1. SnCdTi$_6$ (Pmm2): MS2 (remark: doubtful: it includes the strain energy of another functional's geometry) energy of formation -0.17 eV/atom
2. Na2SrSiSe4 (I-42m): MS2 (remark: doubtful: it includes the strain energy of another functional's geometry) energy of formation -1.21 eV/atom
3. Fe$_3$Ta$_2$Hf (P4/mmm): MACE-MPA-0 (machine-learned potential) energy of formation -0.21 eV/atom
4. vanadium ditelluride (P6$_3$mc): SevenNet-l3i5 (machine-learned potential) (remark: doubtful: it includes the strain energy of another functional's geometry) energy of formation -0.32 eV/atom
5. BaCaRh2O8 (#5): BLYP (remark: doubtful: it includes the strain energy of another functional's geometry) energy of formation -1.53 eV/atom
6. Zn$_2$Pd$_8$Sb (C2/m): PBEsol energy of formation -0.39 eV/atom
7. Al$_3$Ga$_3$ScN$_7$ (Cm): r²SCAN energy of formation -1.23 eV/atom
8. GaV$_3$C (Cmcm): r²SCAN energy of formation -0.51 eV/atom
9. Co$_6$VNb (P$\bar{6}$m2): MACE-MPA-0 (machine-learned potential) energy of formation -0.13 eV/atom
10. GeGaSbSe (P3m1): r²SCAN+D3(BJ) energy of formation -0.26 eV/atom
11. ZnCu$_3$Mg$_2$S$_6$ (P2/m): PET-OMAD-S (machine-learned potential) energy of formation -0.62 eV/atom
12. AlAu$_2$Cu$_5$ (I4/mmm): vdW-DF3-opt2 energy of formation -0.10 eV/atom
13. Pd$_2$Co$_3$Si$_5$ (C2/m): MACE-MPA-0 (machine-learned potential) energy of formation -0.40 eV/atom
14. Pb$_3$Pd$_2$Hf$_3$ (P$\bar{6}$2m): TM (remark: doubtful: it includes the strain energy of another functional's geometry) energy of formation -0.28 eV/atom
15. LuTlTe$_2$ (P6$_3$/mmc): r²SCAN+SOC energy of formation -1.13 eV/atom
16. manganese disulfide (Fmm2): r²SCAN+D3(BJ) energy of formation -0.63 eV/atom; vs experiment: MnS2 (Pa-3): formation enthalpy = -210 kJ/mol (298 K, thermochemical tables)
17. IrMo (R$\bar{3}$m): PBEsol energy of formation -0.13 eV/atom
18. Al$_6$Mn$_5$ (Immm): HSE06 (remark: doubtful) energy of formation -0.10 eV/atom
19. Ga$_2$BiScO$_6$ (P$\bar{3}$): MACE-MPA-0 (machine-learned potential) energy of formation -2.25 eV/atom
20. In$_5$NPSb$_3$ (Cm): r²SCAN energy of formation -0.09 eV/atom
21. Ag$_2$Si$_3$ (P$\bar{3}$m1): HSE06 (remark: doubtful: it includes the strain energy of another functional's geometry) energy of formation 0.47 eV/atom
22. scandium fluoride (P6$_3$/mmc): HSE06 (remark: doubtful: it includes the strain energy of another functional's geometry) energy of formation -3.89 eV/atom; vs experiment: ScF3 (Pm-3m): formation enthalpy = -396 kcal/mol (298 K)
23. kesterite Cu2ZnSnSe4 (I-4): PBEsol energy of formation -0.37 eV/atom; vs experiment: formation enthalpy = -392 kJ/mol, or -0.5079 eV/atom (calorimetry of direct synthesis from the elements)
24. Co5Ni3Pt2 (Amm2): PBEsol energy of formation -0.01 eV/atom